DFT results

With DFT-LDA, we obtain for HfSnPt<sub>2</sub>Se<sub>8</sub> (P2/m) (-2.4% uniaxial strain parallel to [100]) a volume of 22 Å3/atom.

With GGA-PBEsol, we obtain for LaMo2Si2C (P4/mmm) a volume of 16 Å3/atom.

In experiments on unstrained HfO2 (phase not stated), the smallest direct gap is 5.9 eV. Calculations on HfO2 (Pca21) (+2% biaxial strain in the (100) plane, other dimensions held) with r2SCAN meta-GGA yield a computed minimum direct energy gap of 5.080 eV.

Calculations on Rb2CdBr4 (I4/mmm) with GGA-PBEsol yield a computed minimum direct energy gap of 2.752 eV.

With PET-OMat-S (machine-learned potential), we obtain for In2NP (R3m) (remark: without LO-TO splitting) a highest Γ-point phonon frequency of 499 cm-1.

With DFT-LDA, we obtain for Mg2CdZnO4 (R3m) a direction-averaged hole mass m<sub>h</sub> (harmonic mean) of 1.129 m_0.

Calculations on MnFe2Pd3 (P4/mmm) with PET-OMat-S (machine-learned potential) (remark: not the ground state; without LO-TO splitting) yield a highest Γ-point phonon frequency of 232 cm-1.

With HSE06 hybrid DFT, we obtain for YSi<sub>2</sub>TaO<sub>8</sub> (I-4m2) (remark: doubtful: it includes the strain energy of another functional's geometry) an E<sub>form</sub> of -3.1 eV per atom.

With HSE06 hybrid DFT, we obtain for ZrAuCuZn (F-43m) a computed E<sub>g</sub> of 0.0 eV.

Calculations on Mg<sub>2</sub>AgGaTe<sub>4</sub> (I-42m) (+1.5% uniaxial strain parallel to [001]) with HISS yield a lowest zone-centre optic mode frequency (negative when imaginary) of 44.14 cm-1.

With r2SCAN meta-GGA, we obtain for half-Heusler TaPtGa an E<sub>form</sub> of -0.7 eV per atom.

Calculations on Cd<sub>2</sub>SnPbBi<sub>4</sub> (I-4) with SCAN (remark: doubtful: it includes the strain energy of another functional's geometry) yield an enthalpy of mixing ΔH<sub>mix</sub> from the I-42d end members CdSnBi<sub>2</sub> and CdPbBi<sub>2</sub> of -0.499 meV per atom.

With MACE-MPA-0+D3(BJ) (machine-learned potential), we obtain for InGaO3 (Cmc21) (-1.5% uniaxial strain along [100]) a lowest zone-centre optic mode frequency (negative when imaginary) of 67.54 cm-1.

With r2SCAN meta-GGA, we obtain for Ca<sub>3</sub>Nb<sub>2</sub>O<sub>8</sub> (C2/m) an electron effective mass of 1.82 m_0.

Calculations on Cu<sub>2</sub>In (Cmcm) (biaxially strained by +1.5% in the (001) plane, cell otherwise fixed) with HSE06 hybrid DFT yield a lowest zone-centre optic mode frequency (negative when imaginary) of 64.44 cm-1.

As measured, Mg2SiO4 (Pnma) has a volume of 10.34 Å³/atom (diffraction). Calculations on Mg<sub>2</sub>SiO<sub>4</sub> (I-42d) with GGA-PBEsol yield a volume of 11 Å3/atom.

With SG4, we obtain for Rb<sub>2</sub>AuCl (R-3m) a direction-averaged hole mass m<sub>h</sub> (harmonic mean) of 2.729 m_0.

Experimentally, unstrained Sb2Te3 (R-3m) has a volume of 31.24 Å³/atom (diffraction). Calculations on alpha-Sb<sub>2</sub>Te<sub>3</sub> (+1.6% uniaxial strain parallel to [1-100]) with SCAN+rVV10 yield a volume of 32 Å3/atom.

With PET-OMat-S (machine-learned potential), we obtain for AgZnInSe<sub>3</sub> (Cm) a compression modulus of 47 GPa.

Calculations on PdCuIn<sub>4</sub> (P4/mmm) with r2SCAN meta-GGA yield a phonon contribution to the basal-plane electrical resistivity at room temperature of 6.174 uOhm cm, an e-ph resistivity at room temperature (I ∥ c) of 7.206 uOhm cm, a dimensionless electron–phonon coupling λ<sub>el</sub>-ph of 0.332 and an electron mean free path at room temperature of 16.68 nm.

Calculations on ordered Sn<sub>0.375</sub>Ge<sub>0.625</sub> (Cm) with GGA-PBEsol yield a density of electronic states g(E) within roughly 0.2 eV on either side of the Fermi level of 0.073 states/eV per atom.

Calculations on Co8N (Fm-3m) (+3% shear strain between [001] and [110]) with SevenNet-0 (machine-learned potential) (remark: without LO-TO splitting) yield a highest Γ-point phonon frequency of 479 cm-1.

Measurements on TaPd3 (I4/mmm) find a volume of 15.01 Å³/atom (diffraction). Calculations on TaPd<sub>3</sub> (Fmmm) with EAM (force field) yield a volume of 16 Å3/atom.

With HSE06 hybrid DFT, we obtain for Ca<sub>3</sub>CoC<sub>4</sub> (C2/m) an E<sub>form</sub> of 0.0 eV per atom.

With r2SCAN-L, we obtain for Ta2Ti2Ru (I4/mmm) (remark: doubtful: it includes the strain energy of another functional's geometry) an E<sub>form</sub> of -0.2 eV per atom.

Calculations on Na<sub>2</sub>AgCl<sub>3</sub> (Immm) with PET-OMat-S+D3(BJ) (machine-learned potential) yield a lowest zone-centre optic mode frequency (negative when imaginary) of 57.17 cm-1.

With BEEF-vdW, we obtain for InCu<sub>3</sub>S<sub>2</sub> (C2/m) a direction-averaged hole mass m<sub>h</sub> (harmonic mean) of 1.154 m_0.

Calculations on ZnTiN<sub>2</sub> (P3m1) with r2SCAN meta-GGA yield a static dielectric constant ε<sub>0</sub> of 214.

With HSE12s, we obtain for LiAg<sub>2</sub>SbS<sub>4</sub> (I-4) a computed E<sub>g</sub> of 2.2 eV.

Calculations on LaCu<sub>4</sub>Pd (F-43m) with HSE06 hybrid DFT yield a VRH Poisson's ratio of 0.343, an aggregate compressional wave velocity V<sub>P</sub> of 4.104 km s⁻¹, a transverse wave speed c<sub>T</sub> in a polycrystalline solid of 2.006 km s⁻¹ and a Debye temperature Θ<sub>D</sub> from the average sound velocity of 267.3 K.

Calculations on Cu<sub>4</sub>Sn (I4/m) (biaxially strained by +1.6% in the (001) plane) with AM05 yield a density of electronic states g(E) within roughly 0.2 eV on either side of the Fermi level of 0.262 states/eV per atom and an avg. in-plane stress (+ = tension) of 1.178 GPa.

Calculations on Co<sub>2</sub>CuAl (Fm-3m) with MACE-MPA-0 (machine-learned potential) (remark: without LO-TO splitting) yield a highest Γ-point phonon frequency of 299 cm-1.